| crystal | space group | lab value | functional | cell volume per atom [Å^3/atom] |
|---|---|---|---|---|
| NbNiB | F-43m | NbNiB (Cmcm): volume 11.41 Å³/atom (diffraction) | DFT-PBE | 12 |
| triclinic RbSbAsF7 | P-1, no. 2 | - | r2SCAN+D3 | 17 |
| hexagonal Rb2KP | P63/mmc, no. 194 | - | LAK | 38 |
| hexagonal La2Al2I | P63/mmc, no. 194 | volume 29.14 Å³/atom (diffraction) | DFT-r2SCAN | 30 |
| L10 NiPt | P4/mmm, no. 123 | - | DFT-r2SCAN | 13 |
| BaSbF | Pnma | - | r2SCAN+rVV10 | 29 |
| monoclinic KTaCl6 | C2/m, no. 12 | - | r2SCAN+rVV10 | 29 |
| MnCoNiSb | F-43m | - | DFT-r2SCAN | 14 |